DFT results

* RuWCN in P6₃mc: DFT (PBEsol) volume 10.3 Å³ per atom
* V₂HfCN₂ in P3m1: vdW-DF-cx volume 9.8 Å³ per atom
* LuAl₃N₄ in P3m1: PET-OMat-S (machine-learned potential) volume 12.1 Å³ per atom
* CuSbS₂ in Pnma: RPBE volume 22.3 Å³ per atom [experimental value: volume = 20.70 Å³/atom (diffraction)]
* HfZrTa3NbC6 in Cm, +0.75% uniaxial strain along [001]: r2SCAN meta-GGA volume 11.7 Å³ per atom
* AgCu₂Sn in R3̄m, P = 1.5 GPa: DFT (PBEsol) volume 15.3 Å³ per atom
* IrSi in Pm3̄m: DFT (PBEsol) volume 13.2 Å³ per atom [experimental value: IrSi (Pnma): volume = 13.99 Å³/atom (diffraction)]
* AlB₇P₈ in Fmm2: PBE+D3(BJ) volume 16.1 Å³ per atom
* CdZnS2 in R3m: DFT (PBEsol) volume 22.0 Å³ per atom
* InCu₂ in P3̄m1: PET-OMAD-S (machine-learned potential) volume 15.2 Å³ per atom
* α-Ti: PET-MAD-S 1.6 (machine-learned potential) volume 17.4 Å³ per atom [experimental value: volume = 17.64 Å³/atom (diffraction)]
* WMoS₂Te₂ in P6̄m2, ε_biax = +1.6% in the (101̄0) plane: rev-vdW-DF2 volume 22.1 Å³ per atom
* WTiSi₂ in P6̄m2: DFT (PBEsol) volume 14.6 Å³ per atom
* HfTi₂Si₂ in I4/mmm, ε_biax = +1.2% in the (110) plane: PET-OMat-S (machine-learned potential) volume 16.8 Å³ per atom
* C15 NbCr₂ in Fd3̄m: MACE-MPA-0 (machine-learned potential) volume 14.1 Å³ per atom [experimental value: volume = 14.13 Å³/atom (diffraction)]
* LuTmIn₂ in Fm3̄m: MACE-MPA-0 (machine-learned potential) volume 25.7 Å³ per atom
* Sn in I4̄3d: optB88-vdW volume 29.5 Å³ per atom [experimental value: Sn (I41/amd): volume = 27.06 Å³/atom (298 K, diffraction)]
* C14 ZrMn₂ in P6₃/mmc, alternating spin-up and spin-down (112̄0) planes: DFT (PBEsol) volume 13.7 Å³ per atom
* Sc₄InAl₂GaN₈ in P2/m, under uniaxial strain of +1% in the [010] direction: DFT (PBEsol) volume 10.6 Å³ per atom
* rhombohedral graphite (C) in R-3m, started as C2/m: r²SCAN+rVV10 volume 8.7 Å³ per atom [experimental value: volume = 8.74 Å³/atom (diffraction)]
* RbYOSe in Pmm2: MACE-MPA-0 (machine-learned potential) (remark: doubtful: it relaxed to a cell whose proportions differ from the given one's by over 8%) volume 30.5 Å³ per atom
* CaCuV₄O₁₂ in P1̄, ε_biax = +0.75% in the (001) plane: DFT (PBE) volume 14.1 Å³ per atom
* tetragonal TiH₂: DFT (PBE) volume 7.2 Å³ per atom [experimental value: volume = 7.25 Å³/atom (diffraction)]
* Sr₃ZrTi₂O₉ in Cmmm, ε_biax = -2.25% in the (001) plane: r2SCAN meta-GGA volume 12.4 Å³ per atom
* TiWO5 in Pm, at 2.5 GPa: MACE-MPA-0 (machine-learned potential) volume 12.3 Å³ per atom
* MoPtNiAl3 in Amm2, +2.4% uniaxial strain along [100]: DFT (PBEsol) volume 13.8 Å³ per atom
* InGaCuO₄ in R3m, under uniaxial strain of +0.75% in the [112̄0] direction: DFT (PBE) volume 12.1 Å³ per atom
* TiSiN₂O in Cc: DFT (PBE) volume 14.4 Å³ per atom
* CoPt7Ni6 in C2/m, +1.5% uniaxial strain along [001]: DFT-LDA volume 12.6 Å³ per atom
* GeTa₄C₄Sn in Imm2: MACE-MPA-0 (machine-learned potential) volume 16.3 Å³ per atom
* Cd₃F₂Br₂Cl₂ in Fmmm, under uniaxial strain of -1% in the [010] direction: revPBE+D3 volume 29.7 Å³ per atom
* Al3PAsSb in Cm, +4.5% biaxial strain in the (001) plane: DFT (PBE) volume 26.0 Å³ per atom